C22H12S2 (P1): theory against experiment

### Volume
| source | value | notes |
|---|---|---|
| r²SCAN+rVV10 | 10.15 Å³/atom | calculated |
| rVV10 | 10.25 Å³/atom | calculated |
| measured | 10.47 Å³/atom | 93 K, diffraction |